[DFT (PBEsol)] PtNiGeSi (Pmm2, No. 25), (110) surface, 7.1 Å thick film: computed band gap E_g = 0.00 eV
[DFT (PBEsol)] Zr2NbSiN2 (Cm, No. 8): computed band gap E_g = 0.00 eV
[HSE06@PBE] CdCl2 (R-3m, No. 166), two-dimensional crystal, layer count 2: computed band gap E_g = 5.05 eV [measured: bulk CdCl2 (R-3m): band gap 6.4 eV (single crystal, near-normal-incidence reflectance)]
[DFT (PBE)] InBP2 (P3m1), (11-20) surface, 5.4 Å film: computed band gap E_g = 0.00 eV